First-principles data

When Zn3PbSn2As2P4 (I212121) is calculated with PBE, the volume is 24.6 Å³/atom.
When Y<sub>2</sub>O<sub>3</sub> (R-3c) is calculated with PBEsol, the volume is 14.3 Å³/atom. Experimentally, Y2O3 (Ia-3) has a volume of 14.81 Å³/atom (diffraction).
We ran PBE on Co<sub>4</sub>Si<sub>3</sub>Ge (R3) and found that its volume is 11.3 Å³/atom.
When BaFe2PAs (I4mm) is calculated with PBEsol, the volume is 18.2 Å³/atom.
When GaInSbAs (R3m) is calculated with PBEsol, the volume is 28.4 Å³/atom.
When Ti<sub>4</sub>Zr<sub>2</sub>TaHfSi<sub>8</sub> (Cm) is calculated with PBEsol, the volume is 15.5 Å³/atom.
When MoGeC<sub>2</sub> (P3m1) is calculated with PBEsol, the volume is 12.3 Å³/atom.
When TaWMo (Amm2) is calculated with PBEsol, the volume is 16.1 Å³/atom.
We ran MACE-MPA-0 (machine-learned potential) on cubic perovskite NiCaH<sub>3</sub> and found that its volume is 8.9 Å³/atom. Measurements on NiCaH3 (Pm-3m) find a volume of 8.96 Å³/atom (diffraction).
We ran PBEsol on RuWO<sub>4</sub> (Cmmm) and found that its volume is 10.7 Å³/atom.
When Al<sub>2</sub>In<sub>4</sub>B<sub>2</sub>Sb<sub>7</sub>As (Amm2) is calculated with LDA, the volume is 26.7 Å³/atom.
We ran PBE on MoSi3C4 (P-43m) (remark: not the ground state) and found that its volume is 11.4 Å³/atom.